DFT results

crystal & space group & case & method & remark & vacuum work function [eV] & experiment \\
\hline
WMoGe2Si2 & Cmmm & (010) surface, 12.1 Å film & DFT (PBE) & - & 4.3 & - \\
MnP & - & film, in (100) orientation,, about 8 Å thick, with Te for the outermost P & DFT (r2SCAN) & doubtful & 4.3 & - \\
HfSeTe & P-3m1 & nanosheet, 2 layers & DFT (PBE) & - & 4.7 & - \\
MnNb2 & - & film, in (0001) orientation,, about 11 Å thick ({111} on the underlying cubic axes), with Ti for the outermost Nb & DFT (PBEsol) & doubtful & 3.3 & - \\
tetrataenite (NiFe) & - & (110) facet, 8.7 Å film & AM05 & - & 4.2 & - \\
ZrB12 & Fm-3m & (001) surface, 3.7 Å film & DFT (r2SCAN) & - & 6.1 & - \\
Sn4SSe7 & - & neutral v_Sn (site 4 of 4) in a sheet, 36-atom cell & DFT (PBE) & doubtful & 6.0 & - \\
fcc Pd(111) & - & 4.5 Å film & DFT (PBE) & - & 5.2 & work function = 5.55 eV ((111) face) \\
CuO(101) & P42/mmc & 15.1 Å film & rSCAN & - & 5.5 & CuO (C2/c): work function = 5.34 eV (photoelectric threshold of semiconductor, surface possibly not fully clean) \\
NiPtGeSi(100) & Pmn21 & 7.0 Å film & DFT (r2SCAN) & - & 4.9 & - \\
CuAl & R-3m & (11-20) surface, 8.2 Å film & DFT (PBEsol) & - & 4.5 & - \\
LaGeSn(100) & I-4m2 & 4.3 Å film & DFT (r2SCAN) & - & 3.5 & - \\
MoZrTe8(100) & P422 & 12.9 Å film & DFT (PBEsol) & - & 4.8 & - \\
NbAs(110) & I41md & 4.9 Å film & DFT (PBEsol) & - & 4.7 & - \\
TaPbPCl & P3m1 & sheet, 1 layer & PBE+D3(BJ) & doubtful & 3.8 & - \\
Ag & - & film, in (001) orientation,, about 10 Å thick, with Au for the outermost Ag & DFT (PBE) & - & 5.1 & - \\